At the PBEsol level, C7Hf5Zr2 (No. 139) (-3% isotropic strain within the (001) plane) shows an average volume per atom of 12 Å^3/atom.
At the PBE level, BiSbTe4 (No. 12) shows a calculated band gap E_g of 0.0 eV.
According to PBE+D4, CIn2O (No. 123) has a mean Fermi velocity ⟨v_F⟩ of 7.859 10⁵ m/s.
According to PBEsol, cassiterite (tin dioxide) has a G_VRH of 87.77 GPa, a Young's modulus E in the Hill approximation of 228.3 GPa, an elastic stiffness coefficient c11 of 228.7 GPa, an elastic stiffness coefficient c12 of 161.2 GPa, an elastic stiffness coefficient c13 of 142.8 GPa and an elastic stiffness coefficient c33 of 402.8 GPa. In the lab, it shows a shear modulus of 98 GPa (polycrystal, 293 K), a Young's modulus of 263 GPa (298 K), a C11 of 261.7 GPa (cassiterite (rutile structure), 298 K), a C12 of 177 GPa (single crystal, ultrasonic pulse superposition), a C13 of 155.5 GPa (single crystal) and a C33 of 449.6 GPa (cassiterite (rutile structure), 298 K).
According to PW91, Ag4CSrTe (No. 160) has a DOS within ~0.2 eV of E_F of 0.260 states/eV per atom.
At the PET-OMat-S (machine-learned potential) level, Mg4MnN4 (No. 215) shows a wavenumber of the lowest-lying optical phonon at the Brillouin zone centre (negative if imaginary) of 143.4 1/cm.
At the PET-OMat-S (machine-learned potential) level, Mg3O4Zn (No. 123) shows an average volume per atom of 10 Å^3/atom.
According to r2SCAN, Mg2Pb (magnesium plumbide) (No. 225) (constrained to the Mg2Sn lattice) (remark: without LO-TO splitting) has a highest Γ-point phonon frequency of 226 1/cm.
According to r2SCAN, CoO6WZn2 (No. 146) has a largest local spin magnetic moment μ_spin of 2.680 μB.
At the LDA level, Ni3O2 (No. 166) shows a calculated band gap E_g of 0.0 eV.
At the PET-OMAD-S+D3(BJ) (machine-learned potential) level, In2AlAsSb2 (Imm2) (+2.4% biaxial strain in the (100) plane) shows an E_strained − E_unstrained of 9.791 meV per atom and a mean in-plane normal stress in the tension-positive convention of 2.202 GPa.
According to PBEsol, Ge3SSe2 (No. 139) has a ΔE_f of -0.2 eV atom⁻¹.
According to PET-MAD-S 1.6 (machine-learned potential), ClFK2 (No. 123) has an average volume per atom of 26 Å^3/atom.
According to GFN1-xTB (tight binding), Ge7Si4Sn3 (No. 160) (R3m chemical order, 29% hetero-pairs) has a wavenumber of the lowest-lying optical phonon at the Brillouin zone centre (negative if imaginary) of 24.40 1/cm.
According to r2SCAN, Ni2PAs (C2/m) (+2.4% biaxial strain in the (100) plane) has a DOS within ~0.2 eV of E_F of 0.441 states/eV per atom.
According to PBEsol, ZnMn2O4 (zinc manganite) (No. 141) has a net magnetization of 0.0 μB/atom.
According to r2SCAN, YSc2N3 (C2/m) (+1% biaxial strain in the (100) plane) has a unit cell dimension a of 17.02 Å, a cell parameter along the b axis of 3.318 Å, a unit-cell edge length c of 5.750 Å, a density ρ of 4.800 g/cm³, a mean distance to the closest neighbouring atom of 2.302 Å and a minimum first-shell distance around N of 2.286 Å.
At the HSEsol level, Ge9Si (No. 160) shows a calculated minimum direct band gap of 0.996 eV.
According to PET-OMat-S (machine-learned potential), NiAs-type nickel(II) telluride (No. 194) (-2% uniaxial deformation along [0001]) has an average volume per atom of 18 Å^3/atom. Experiment gives unstrained NiTe (P63/mmc) a volume of 18.45 Å³/atom (diffraction).
According to MACE-MPA-0 (machine-learned potential), C4Cr3Hf3 (No. 164) (under 5 GPa pressure) has an average volume per atom of 12 Å^3/atom.
At the LDA level, Sn2GeSi (P3m1) (+1.5% biaxial strain in the (0001) plane) shows a wavenumber of the lowest-lying optical phonon at the Brillouin zone centre (negative if imaginary) of 45.79 1/cm.
At the PBE+D3(BJ) level, γ-triphosphorus pentanitride ((001)-plane biaxial strain: -3.6%, cell clamped out of plane) shows a directional harmonic mean hole mass ⟨1/m_h*⟩⁻¹ of 0.998 m₀.
At the PBE level, AuCuSn2 (P-6m2) (+1.6% biaxial strain in the (0001) plane, other dimensions held) shows a mean distance to the closest neighbouring atom of 2.706 Å, a minimum first-shell distance around Cu of 2.482 Å and a largest Cu–ligand distance in the first coordination shell of 2.816 Å.
According to LDA, AlCa2O6Ta (No. 87) has an average volume per atom of 11 Å^3/atom.